DFT results

| Crystal | Symmetry | Case | Method | Remark | Result | experiment |
|---|---|---|---|---|---|---|
| KNb2O5 | Pnma | - | DFT (r2SCAN) | - | shear modulus G 30 GPa; modulus of elasticity 78 GPa | - |
| GeTa16Mo8Se47 | Cm | - | DFT (r2SCAN) | the magnetic order is undecided | net spin moment 0.0 μB per atom | - |
| (101) CaRh2B2 surface | Fddd | - | DFT (r2SCAN) | - | surface energy 1.6 J/m² | - |
| Li3IrPd4Cd4In4 | Fm-3m | - | rev-vdW-DF2 | - | net spin moment 0.0 μB per atom | - |
| Li7Ti16N24 | Pmmm | (001) surface | the study of adsorption in HSE06 (starting from r2SCAN's structures) | - | E_ads(Cl) from HSE06 0.90 eV | - |
| CdAl2SiP4 | Pc | - | hybrid DFT (HSE06) | - | theoretical minimum direct band gap 2.21 eV; bandgap calculated with spin–orbit coupling (SOC) 2.14 eV | - |
| SrLaScHfO6 | Pc | - | DFT (r2SCAN) | - | shear modulus G 89 GPa; modulus of elasticity 226 GPa | - |
| Cu2Si2O5 | Cmcm | - | DFT (r2SCAN) | - | volume per atom 16 Å3/atom | - |
| RbMnZnAs2 | P42/mmc | - | DFT (r2SCAN) | - | bulk modulus 31 GPa | - |
| double perovskite barium magnesium tungstate | Fm-3m | - | DFT (r2SCAN) | - | volume per atom 13 Å3/atom | volume 13.35 Å³/atom (diffraction) |
| NiWN2 | P63/mmc | V_N⁰ center, under nitrogen-rich conditions | DFT (r2SCAN) | - | E_f 2.1 eV | - |
| Ta2Si | I4/mcm | - | DFT-PBEsol | - | shear modulus G 120 GPa; modulus of elasticity 306 GPa | - |
| lanthanum(III) selenide (La2Se3) | Pnma | - | hybrid DFT (HSE06) | - | net spin moment 0.0 μB per atom | - |
| NiPd3 | I4/mmm | - | DFT (r2SCAN) | - | crystal density 11.20 g/cm^3; decomposition energy ΔE_d (compound minus competing phases) 44 meV per atom; cohesive energy per atom 4.22 eV atom⁻¹; density of states at the Fermi level 1.07 per eV per atom | - |
| Y2MoO6 | P321 | - | r2SCAN+U | - | theoretical energy band gap 2.8 eV | - |
| Re3B4 | P-3m1 | - | DFT (r2SCAN) | - | net spin moment 0.0 μB per atom | - |